{"compound": "MoW2S8", "space_group": "P-3m1", "method": "rev-vdW-DF2", "D_calc [g/cm^3]": 4.960, "mean NN distance [angstrom]": 2.214, "lattice parameter along the a axis [angstrom]": 7.126, "cell length c [angstrom]": 5.482, "mean distance d_avg of the 6 nearest atoms from the Mo site [angstrom]": 2.379}
{"compound": "Hf2V3Rh", "space_group": "#166", "system": "+0.5% biaxial strain parallel to (0001)", "method": "r2SCAN+SOC", "mean atomic volume [Å^3/atom]": 16.2}
{"compound": "Lu8AsP3Sb4", "space_group": "#139", "method": "vdW-DF-C09", "N(E) within ~0.4 eV of E_F [states/eV per atom]": 0.134}
{"compound": "Ca2Au2Ga3Al", "space_group": "#8", "system": "at 4 GPa", "method": "PBEsol", "N(E) within ~0.2 eV of E_F [states/eV per atom]": 0.301}
{"compound": "Nb6FeRh", "space_group": "#200", "method": "r2SCAN+rVV10", "N(E) within ~0.2 eV of E_F [states/eV per atom]": 0.646}
{"compound": "rock-salt SrO", "lab value": "volume = 17.01 Å³/atom (diffraction)", "method": "PBEsol", "mean atomic volume [Å^3/atom]": 16.8}
{"compound": "W3MoCu2Al10", "space_group": "P4/mmm", "system": "-0.5% biaxial strain in the (001) plane", "method": "EAM (force field)", "mean atomic volume [Å^3/atom]": 16.1}
{"compound": "β-Li3PO4", "space_group": "#31", "lab value": "highest zone-centre phonon = 1093 cm⁻¹ (powder, infrared absorption)", "method": "PBEsol", "remark": "without LO-TO splitting", "highest optical phonon frequency at Γ [1/cm]": 1025}
{"compound": "PbH3BrClF", "space_group": "#62", "method": "HSE06+D3(BJ)", "conduction-band effective mass [m0]": 1.25}
{"compound": "Rb2LiHoF6", "space_group": "#225", "method": "SevenNet-l3i5 (machine-learned potential)", "bulk modulus B_0 [GPa]": 36}
{"compound": "CaIr2In7", "space_group": "#139", "method": "PBEsol", "N(E) within ~0.2 eV of E_F [states/eV per atom]": 0.542, "G_VRH [GPa]": 30.61, "Young's modulus (Voigt–Reuss–Hill average) [GPa]": 81.13, "C11 [GPa]": 129.0, "C12 [GPa]": 48.09, "C13 [GPa]": 60.95}
{"compound": "TiTa2Mo", "space_group": "#216", "method": "LDA", "N(E) within ~0.2 eV of E_F [states/eV per atom]": 1.512, "mean magnitude of the group velocity on the Fermi surface [10⁵ m/s]": 4.541}
{"compound": "SrNiO2", "space_group": "#63", "method": "HSE06", "remark": "doubtful", "calculated VBM–CBM gap [eV]": 1.23}
{"compound": "Fe3Ni5", "space_group": "#166", "system": "at 5 GPa", "method": "r2SCAN", "net spin moment [μB/atom]": 1.49}
{"compound": "Al2Co3", "space_group": "R-3m", "method": "RPA@PBEsol", "remark": "doubtful: it includes the strain energy of another functional's geometry", "formation energy [eV per atom]": -0.26}
{"compound": "Ni2Mo", "space_group": "#194", "method": "EAM (force field)", "C44 [GPa]": 46.89, "ν_H": 0.330, "longitudinal sound velocity v_l (polycrystalline) [km s⁻¹]": 5.058, "aggregate shear-wave velocity V_S [km s⁻¹]": 2.546, "Debye temperature derived from elastic moduli [K]": 363.5}
{"compound": "infinite-layer LaNiO2", "system": "+1.6% strain applied along the [001] axis", "method": "HSE06", "calculated VBM–CBM gap [eV]": 0.00}
{"compound": "PbMgPF", "space_group": "#129", "method": "LDA", "conduction-band effective mass [m0]": 1.10}
{"compound": "Co2Pt2Ni3", "space_group": "#166", "method": "PET-OMat-S (machine-learned potential)", "C44 [GPa]": 80.32, "ν_H": 0.299, "longitudinal sound velocity v_l (polycrystalline) [km s⁻¹]": 5.105, "aggregate shear-wave velocity V_S [km s⁻¹]": 2.731, "Debye temperature derived from elastic moduli [K]": 391.0}
{"compound": "Mg3Sn2ZnO6", "space_group": "#99", "system": "at 3 GPa", "method": "HSE06+D3", "mean atomic volume [Å^3/atom]": 14.5}
{"compound": "LiTaO2", "space_group": "#187", "method": "PBEsol", "mean atomic volume [Å^3/atom]": 10.0}
{"compound": "Na3TeF", "space_group": "#221", "system": "+1% biaxial strain parallel to (001)", "method": "PBEsol+D3(BJ)", "conduction-band effective mass [m0]": 0.23}
{"compound": "CrSn3", "space_group": "I4/mmm", "method": "HSE06", "N(E) within ~0.2 eV of E_F [states/eV per atom]": 0.408, "spin polarization near the Fermi level [%]": -2.39, "maximum site-projected spin moment [μ_B]": 4.448}
{"compound": "GeO2", "space_group": "Pbca", "lab value": "GeO2 (phase not stated): formation enthalpy = -580 kJ/mol (298 K)", "method": "HSE06", "remark": "doubtful: it includes the strain energy of another functional's geometry", "formation energy [eV per atom]": -1.69}
{"compound": "Co3Pt4Cu", "space_group": "#123", "method": "HSE06", "N(E) within ~0.2 eV of E_F [states/eV per atom]": 0.351, "spin polarization near the Fermi level [%]": -33.34, "G_VRH [GPa]": 62.21, "Young's modulus (Voigt–Reuss–Hill average) [GPa]": 167.5, "C11 [GPa]": 301.6, "C12 [GPa]": 76.20}
{"compound": "Pu4As3P", "space_group": "Pm-3m", "system": "+0.5% biaxial strain in the (001) plane", "method": "r2SCAN", "direction-averaged in-plane stress σ_ip (positive for tension) [GPa]": 1.019}
{"compound": "In3Al2P5", "space_group": "R3m", "method": "PET-OMat-S (machine-learned potential)", "wavenumber of the lowest-lying optical phonon at the Brillouin zone centre (negative if imaginary) [1/cm]": 42.11}
{"compound": "ZnTiO3", "space_group": "#155", "method": "PBEsol", "E_rel (reference: R-3 ordering, 25% unlike pairs) [meV/atom]": 49.00}
{"compound": "C5H5Br2N", "space_group": "#29", "system": "at 6 GPa", "method": "r2SCAN+D3(BJ)", "remark": "without LO-TO splitting", "highest optical phonon frequency at Γ [1/cm]": 3269}
{"compound": "Nb4VC3", "space_group": "#194", "method": "PBEsol", "N(E) within ~0.4 eV of E_F [states/eV per atom]": 0.577, "spin polarization near the Fermi level [%]": 5.06, "maximum site-projected spin moment [μ_B]": 1.614}
{"compound": "Mo5Cr", "space_group": "#12", "system": "+0.5% strain applied along the [010] axis", "method": "r2SCAN", "first-shell Cr bond distance (max.) [angstrom]": 2.673, "average Poisson strain [%]": -0.122}
{"compound": "Ga2AlAsSe3", "space_group": "#8", "method": "HSE06", "formation energy [eV per atom]": -0.72}